DFT results

Sr3FeMoO7 (I4mm)
functional: PBE+U
magnetization M: 0.0 Bohr magnetons per atom

double perovskite WMgSr2O6 (I4/m, No. 87), +1% uniaxial strain along [001]
functional: LDA
average Poisson strain: -0.299 %

NiFeB2 (Amm2, No. 38), -1.2% uniaxial strain along [010]
functional: PET-OMat-S (machine-learned potential)
strain energy: 0.817 meV atom⁻¹
uniaxial stress (+ tensile, − compressive): -2.805 GPa

Li2ReCl6 (R-3, No. 148)
functional: HSE06@PBE
remark: not the ground state
magnetization M: 0.3 Bohr magnetons per atom

AsI3, two-dimensional structure, +1% biaxial strain in its plane
functional: HSE06@PBE
ionisation energy: 6.6 eV

ReNb2WS8 (Pmm2, No. 25), -3% biaxial strain in the (001) plane
functional: optB88-vdW
density of electronic states g(E) within roughly 0.4 eV on either side of the Fermi level: 0.272 states/eV per atom

MoGeSi (Pnma, No. 62), -1.2% biaxial strain in the (001) plane
functional: PBEsol
V/N: 14 Å^3/atom

baddeleyite-type TiO2
functional: r2SCAN+SOC
calculated lowest direct band-gap energy E_dir: 2.710 eV
experiment: TiO2 (anatase, I41/amd): smallest direct gap = 3.98 eV (experiment quoted from earlier work)

ordered Ge0.5Si2.5N4 (I-4, No. 82), +1.5% uniaxial strain along [110]
functional: HSE06@PBE
calculated band-gap energy: 5.2 eV

corundum-type Ta2Mg4O9 (P-3c1, No. 165), +1.2% biaxial strain in the (11-20) plane
functional: r2SCAN
V/N: 11 Å^3/atom
experiment: unstrained Ta2Mg4O9 (P-3c1): volume = 10.82 Å³/atom (diffraction)

ordered Cd0.5Hg0.5Br2, two-dimensional structure
functional: PBEsol
lattice parameter along the a axis: 3.999 Å
lattice constant b: 6.936 Å
⟨d_NN⟩: 2.780 Å
vertical height h between the lowest and highest atoms: 3.148 Å

LiLaBi2O7 (I-4m2)
functional: LAK
calculated band-gap energy: 0.0 eV

ordered In0.6Al0.4P (R3m, No. 160), +1.6% uniaxial strain along [0001]
functional: MACE-MPA-0 (machine-learned potential)
strain energy: 2.261 meV atom⁻¹
uniaxial stress (+ tensile, − compressive): 1.878 GPa

AgScF4 (R-3m, No. 166)
functional: PBE
V/N: 14 Å^3/atom

NbWCr2N2 (P4/nmm)
functional: PBE
density of electronic states g(E) within roughly 0.4 eV on either side of the Fermi level: 0.445 states/eV per atom

Pb2FeTaO6 (P4/mmm), +2.4% biaxial strain in the (001) plane
functional: PBEsol
remark: not the ground state
strain along the (001) plane normal: -2.855 %

HfNiSi2 (Pmn21), +2.25% biaxial strain in the (001) plane
functional: PBEsol
lattice parameter along the a axis: 3.917 Å
lattice constant b: 5.742 Å
c lattice constant: 5.041 Å
density: 8.594 g/cm^3
⟨d_NN⟩: 2.468 Å
minimum distance from Ni to its nearest neighbors: 2.400 Å

Ni2MgO3 (P-3m1, No. 164), -3% biaxial strain in the (0001) plane
functional: PET-OMat-S (machine-learned potential)
remark: without LO-TO splitting
highest Γ-point phonon frequency: 604 1/cm

AlInTe3 (P63/mmc, No. 194), at 2 GPa
functional: PET-OMat-S (machine-learned potential)
V/N: 31 Å^3/atom

beta-Mg3As2 (P-3m1), +2% biaxial strain in the (10-10) plane
functional: PBE+D3(BJ)
calculated lowest direct band-gap energy E_dir: 0.866 eV
experiment: unstrained Mg3As2 (cubic, Ia-3): band gap = 2.6 eV

CuSnO2 (P4mm)
functional: optB88-vdW
remark: doubtful
density of electronic states g(E) within roughly 0.2 eV on either side of the Fermi level: 0.302 states/eV per atom

AuPd (R-3m, No. 166), +1% biaxial strain in the (0001) plane
functional: PBEsol
strain along the (0001) plane normal: -1.048 %

CoPdOSe (R3m, No. 160), +1.5% uniaxial strain along [0001]
functional: WC
density of electronic states g(E) within roughly 0.2 eV on either side of the Fermi level: 0.746 states/eV per atom
mean magnitude of the group velocity on the Fermi surface: 1.940 10⁵ m/s

h-ScN (P63/mmc)
functional: PBE
density: 3.620 g/cm^3
⟨d_NN⟩: 2.151 Å
lattice parameter along the a axis: 3.725 Å
c lattice constant: 4.501 Å
Sc-site bond length averaged over the 4 nearest neighbours: 2.176 Å
experiment: ScN (cubic, Fm-3m): density = 4.21 g/cm³ (theoretical (fully dense) density)